Calculated properties

PtAu in No. 187 by r²SCAN → mean atomic volume 16 Å^3/atom
NiAl2O4 in Imma by r2SCAN+U → total magnetic moment per atom 0.0 Bohr magnetons per atom
EuSn(BO3)2 in No. 148 by HSE06 → computed energy band gap 1.7 eV
ZrWTeO8 in No. 3 by r²SCAN → calculated density 6.37 g/cm^3, energy relative to competing phases 131 meV/atom, atomization energy per atom 5.60 eV per atom
Fr2O in No. 166 by HSE06 → computed smallest direct band-gap energy Eg,dir 2.30 eV, computed Eg (with SOC) 1.59 eV
(CO2)(TeF6) in No. 10 by r2SCAN+rVV10 → E_form -2.0 eV per atom
triclinic CaGe2O5 by r²SCAN → E_form -2.2 eV per atom
FeNi6Si in Fm-3m by r²SCAN → rigidity modulus 106 GPa, Young's modulus E 275 GPa
Sr16UTa6TcO24N8 in No. 1 by r²SCAN → mean atomic volume 15 Å^3/atom
KZr6Se8 in No. 147 by r²SCAN → compression modulus 66 GPa
Pr4O5Te in No. 164 by r²SCAN (remark: 4f moments left out) → total magnetic moment per atom 0.0 Bohr magnetons per atom
LaTa3W3MoS14 (0001) in No. 174 by r2SCAN+rVV10 → ionization potential (semilocal DFT) 3.29 eV, electron affinity (semilocal DFT) 2.18 eV
orthorhombic ReO2 by r²SCAN → mean atomic volume 10 Å^3/atom [experiment: volume = 10.41 Å³/atom (diffraction)]
Mg2HfTi2CN4 in No. 166, dilute Cu dopant by r²SCAN → dissolution energy of copper 2.50 eV, solution energy of Cu referenced to its chemical potential at saturation 2.61 eV, change in crystal volume on incorporating a single copper impurity 9.4 Å3, heat of solution at saturation minus that from the element 0.11 eV
Hf21TlGe2C14Sb12 in R-3 by r²SCAN → E_form -0.8 eV per atom
Ac2Ti3O9 in No. 164 by HSE06 → computed smallest direct band-gap energy Eg,dir 3.46 eV, computed Eg (with SOC) 3.30 eV